* tetragonal HfZrO4 (I41/a), biaxial ε∥ = +4.5%, (001) plane: GGA-PBE energy relative to the unstrained cell 68.30 meV/atom, mean in-plane stress, positive in tension 18.75 GPa
* trigonal InGaN2 (P3m1), biaxial ε∥ = -1%, (0001) plane: GGA-PBE energy relative to the unstrained cell 2.563 meV/atom, mean in-plane stress, positive in tension -2.907 GPa
* trigonal YScInN3 (P3m1), shear strain of +2.4% between the [11-20] and [0001] directions: GGA-PBE mean distance to the nearest neighbour 2.309 Å, shortest distance from N to its first shell of neighbours 2.262 Å, longest distance from N to its first shell of neighbours 2.433 Å
* PdNiSi2 (P21/m): WC density of states within about 0.4 eV of the Fermi level 0.289 states/eV per atom
* γ-CuI (F-43m): AM05 mean electron mass 0.15 m_e; vs measured: electron mass 0.33 m_e
* tetragonal Ca2TiRuO6 (P4/mmm): SevenNet-0 (machine-learned potential) energy of formation -2.42 eV/atom
* L10 FePt (P4/mmm), +0.8% biaxial strain in the (001) plane: r²SCAN volume 14.0 Å³/atom; vs measured: unstrained FePt (P4/mmm): volume 13.80 Å³/atom (diffraction)
* monoclinic Nb3Mo5N8 (Cm): GGA-PBE (remark: doubtful: the differences between the cells may be largely numerical noise or rounding) density of states within about 0.4 eV of the Fermi level 0.450 states/eV per atom
* trigonal GeSi5C6 (P3m1), biaxial ε∥ = -3%, (0001) plane: GGA-PBEsol calculated band gap 1.37 eV
* trigonal Ga2PSb (P3m1), biaxial ε∥ = +2%, (0001) plane: GGA-PBE calculated band gap 0.00 eV
* cubic CrHg6 (Fm-3m): PET-OMat-S (machine-learned potential) bulk modulus 25 GPa
* monoclinic ScGaN2 (Cm), biaxial ε∥ = -0.75%, (001) plane: LDA hole mass (harmonic mean over directions) 0.524 m_e, energy relative to the unstrained cell 1.232 meV/atom, mean in-plane stress, positive in tension -2.052 GPa